First-principles data

trigonal Li2SnF6 (P-31m, #162) was studied in r2SCAN+rVV10, where its average volume per atom equals 10 Å³ per atom. When WSBr4 (P21/c) is measured, the volume is 29.21 Å³/atom (diffraction). tetragonal WSBr4 (I4, #79) was studied in r2SCAN+rVV10, where its average volume per atom equals 30 Å³ per atom. Zr2N2Se (P-3m1) was studied in HSE06+D3, where its average volume per atom equals 15 Å³ per atom. Within r2SCAN, orthorhombic Ra2SrI6 (Immm, #71) is found to have an average volume per atom of 49 Å³ per atom. Within r2SCAN+rVV10, Pb2ZnI6 (Pm) is found to have an average volume per atom of 41 Å³ per atom. Within r2SCAN, triclinic KNbMoO6 (P1, #1) is found to have an average volume per atom of 16 Å³ per atom. Ca2V2O7 (C2/m) was studied in r2SCAN, where its average volume per atom equals 15 Å³ per atom. tetragonal BaSi4 (I4/mmm, #139) was studied in PBEsol, where its average volume per atom equals 21 Å³ per atom. tetragonal YPt5P (P4/mmm, #123) was studied in r2SCAN, where its average volume per atom equals 16 Å³ per atom. orthorhombic KCu2VS4 (Ama2, #40) was studied in r2SCAN, where its average volume per atom equals 22 Å³ per atom. Within PBE, monoclinic K2VMo5S6 (Pm, #6) is found to have an average volume per atom of 22 Å³ per atom. orthorhombic HfTcSb (Pnma, #62) was studied in r2SCAN, where its average volume per atom equals 19 Å³ per atom. Within r2SCAN, tetragonal NdRh3P (P4mm, #99) is found to have an average volume per atom of 17 Å³ per atom. orthorhombic Cs2Se3S2 (P212121, #19) was studied in r2SCAN+rVV10, where its average volume per atom equals 33 Å³ per atom. Within r2SCAN+rVV10, cubic Rb2CuSbCl6 (Fm-3m, #225) is found to have an average volume per atom of 27 Å³ per atom. Within r2SCAN+rVV10, orthorhombic Na2ZnTe2 (Ibam, #72) is found to have an average volume per atom of 28 Å³ per atom.